DFT-PBEsol gives InGaAlSb3 (Cm) a Voigt–Reuss–Hill shear modulus of 26.47 GPa, a modulus of elasticity (Hill average) of 67.34 GPa, a ν_VRH of 0.272, a HV (empirical estimate) of 3.997 GPa and a polycrystalline longitudinal sound velocity of 4.033 km/s.
GFN1-xTB (tight binding) predicts that 2H-indium arsenide has a Voigt–Reuss–Hill shear modulus of 14.48 GPa, a modulus of elasticity (Hill average) of 39.83 GPa, an elastic stiffness coefficient c11 of 73.48 GPa, an elastic stiffness coefficient c12 of 44.74 GPa, an elastic stiffness coefficient c13 of 38.18 GPa and an elastic stiffness coefficient c33 of 90.98 GPa. In experiments on InAs (F-43m), the shear modulus is 28 GPa and the Young's modulus is 74 GPa.
PET-OMAD-S (machine-learned potential) predicts that B3 titanium carbide has a Voigt–Reuss–Hill shear modulus of 50.22 GPa, a modulus of elasticity (Hill average) of 136.7 GPa, an elastic stiffness coefficient c11 of 208.4 GPa, an elastic stiffness coefficient c12 of 140.9 GPa and an elastic stiffness coefficient c44 of 65.57 GPa. When TiC (Fm-3m) is measured, the shear modulus is 182 GPa (isotropic average of measured elastic constants) and the Young's modulus is 430 GPa (whisker).
MACE-MPA-0 (machine-learned potential) predicts that ordered CuIn0.5Al0.5O2 (P2/m) has a Voigt–Reuss–Hill shear modulus of 52.22 GPa, a modulus of elasticity (Hill average) of 139.2 GPa, a ν_VRH of 0.333, a polycrystalline longitudinal sound velocity of 6.085 km/s, a polycrystalline transverse sound velocity of 3.045 km/s and a θD from elastic constants of 440.9 K.